formula, symmetry, case, functional, remark, result, measured
BaSnO3, P6_3/mmc, -, DFT-PBE, -, volume 17.0 Å^3/atom, BaSnO3 (Pm-3m): volume 13.87 Å³/atom (diffraction)
Hf5Ga3, P63/mcm, -1.2% biaxial strain in the (0001) plane, DFT-PBEsol, -, electronic DOS in a window of about ±0.4 eV centered on the Fermi energy 0.683 states/eV per atom; elastic strain energy 5.150 meV per atom; average in-plane stress (σ_xx + σ_yy)/2 (tensile > 0) -3.718 GPa, -
Cr3Si-type Ti3Pt, -, "+3% [111] uniaxial strain, lateral dimensions fixed", DFT-r2SCAN, -, theoretical band-gap energy 0.00 eV, "unstrained Ti3Pt (Pm-3n): band gap 0 eV (a metal, no gap)"
Ba2TiNbO6, P4/mmm, -, PET-OMat-S (machine-learned potential), -, lowest optical-branch frequency at the BZ center (negative for an imaginary mode) 80.11 cm^-1, -
Sr2TiSnO6, P4/mmm, -, HSE06+D3(BJ)-ATM, -, theoretical band-gap energy 3.45 eV, -
ZrO2, Fm-3m, external pressure of 16 GPa, DFT-HSE06, -, theoretical minimum direct band gap 5.767 eV, "ZrO2 (monoclinic, P21/c) at ambient pressure: smallest direct gap 5.3 eV (electron energy loss spectroscopy)"
Fe2PtNi, Cmmm, uniaxial strain ε = -1% along [001], DFT-PBEsol, -, electronic DOS in a window of about ±0.2 eV centered on the Fermi energy 0.635 states/eV per atom; mean magnitude of the group velocity on the Fermi surface 4.343 10⁵ m/s; spin polarisation in the vicinity of the Fermi level -48.16 %; max. atomic spin moment m_s 2.800 μ_B, -
MoSiC2, P3m1, "ordering with P3m1 symmetry, 38% of pairs unlike", DFT-PBEsol, doubtful: it includes the strain energy of another functional's geometry, total energy minus that of the P3m1 configuration in which 25% of pairs are unlike 64.60 meV per atom, -
AlBP2, P-3m1, external pressure of 4 GPa, PBE+D3(BJ), -, electronic DOS in a window of about ±0.2 eV centered on the Fermi energy 0.286 states/eV per atom, -
LiBr, I4/mmm, on the lattice of LiCl, rev-vdW-DF2, without LO-TO splitting, highest Γ-point phonon frequency 336 cm^-1, "LiBr (Fm-3m): highest zone-centre phonon 171 cm⁻¹ (film, 295 K, far-infrared transmission minimum)"
Ag12Sn3Sb, Pmm2, -, LAK, doubtful: it includes the strain energy of another functional's geometry, formation energy 0.12 eV atom⁻¹, -
In2S3, -, two-dimensional structure, PBE+D4, -, electron affinity (EA) 4.34 eV, -
TaNbO5, Pmm2, +3.6% shear strain between [010] and [100], PET-MAD-S 1.6+D3(BJ) (machine-learned potential), -, elastic strain energy 1.019 meV per atom; σ_shear 0.681 GPa, -
Sc6InN7, Immm, "-4.5% uniaxial strain along [010], other dimensions held", DFT-PBE, -, tension-positive uniaxial stress -21.01 GPa, -
BaSrTi2O6, R3m, -, DFT (LDA), without LO-TO splitting, highest Γ-point phonon frequency 816 cm^-1, -
Li2SbNbO6, P4/m, -, HSE06@PBE, -, theoretical band-gap energy 3.40 eV, -
TiTaMoAl, F-43m, -, PET-OMat-S (machine-learned potential), -, formation energy -0.22 eV atom⁻¹, -
LaIn3, Pm-3m, -, DFT-PBEsol, "doubtful: the k-mesh, or the interpolation on it, may be too coarse", electronic DOS in a window of about ±0.2 eV centered on the Fermi energy 0.526 states/eV per atom; mean magnitude of the group velocity on the Fermi surface 5.936 10⁵ m/s, -
TiBrCl, F-43m, -, DFT (LDA), -, max. atomic spin moment m_s 1.848 μ_B, -
LiCuSi2, Cmcm, -, MACE-MPA-0 (machine-learned potential), -, lowest optical-branch frequency at the BZ center (negative for an imaginary mode) 79.99 cm^-1, -
TiMoN, I4_1md, "biaxially strained by +1.6% in the (001) plane, cell otherwise fixed", DFT (LDA), -, theoretical band-gap energy 0.00 eV, -
LaRu3Si2, P6/mmm, -, DFT-PBE, -, theoretical band-gap energy 0.00 eV, "LaRu3Si2 (phase not stated): band gap 0 eV (a metal, no gap)"
marcasite-type RuSb2, -, -, rev-vdW-DF2, without LO-TO splitting, highest Γ-point phonon frequency 232 cm^-1, -
Al3NO3, R-3m, uniaxial strain ε = +2% along [0001], DFT-PBEsol, -, theoretical band-gap energy 4.04 eV, -